Calculated properties

YB6 (111) (Pm-3m), slab thickness = 4.7 Å
functional: PET-OMat-S (machine-learned potential)
surface energy: 1.5 J/m²

quartz (SiO2) (P3_221), (0001) face, slab thickness = 7.4 Å
functional: RPBE+D3
ionization potential: 8.3 eV
expt.: SiO2 (amorphous): ionisation energy = 9.4 eV

BiSbS3, freestanding sheet
functional: vdW-DF-cx
calculated widest gap near the Fermi level: 0.823 eV
calculated gap between filled and empty levels: 0.823 eV

Al2O3 (R-3), (11-20) surface, 9.7 Å film
functional: HSE06@PBE
calculated band gap: 5.4 eV
expt.: bulk Al2O3 (α, R-3c): band gap = 8.8 eV (direct)

TiO2-II (Pbcn), neutral lithium interstitial defect, 24-atom host supercell, O-rich regime
functional: PBEsol
defect formation energy: -1.0 eV

Zn2TeSe (P-4m2)
functional: PBE
density: 5.286 g/cm³
mean distance to the nearest neighbour: 2.552 Å
mean distance from Se to its 4 nearest neighbours: 2.522 Å
mean distance from Te to its 4 nearest neighbours: 2.645 Å

Sc3YAl2N6 (C2), substitutional tin on the aluminum site (6-fold site), site fraction 1/6
functional: MACE-MPA-0+D3(BJ) (machine-learned potential)
substitution energy: 2.6 eV

AuH4CoO4 (P-1), sheet, 1 layer
functional: r2SCAN+rVV10
electron affinity: 2.6 eV

ordered In0.5Ga0.5N (010) (Pmc2_1), slab thickness = 17.7 Å
functional: PBEsol
calculated smallest direct gap: 0.419 eV
expt.: In0.5Ga0.5N (alloy, wurtzite, P63mc): band gap = 1.75 eV (film, 295 K, optical absorption)

NbMo2 (100) (Fmmm), slab thickness = 7.9 Å
functional: r²SCAN
work function: 4.0 eV

Ge2Si (C2/m), neutral germanium on the silicon site, in-plane biaxial strain of +0.5%, (001) orientation (pseudocubic {311}), 36-atom simulation cell
functional: GFN1-xTB (tight binding)
calculated gap between filled and empty levels: 0.049 eV

W2MoSi6 (Immm)
functional: PBE
energy of formation: -0.4 eV per atom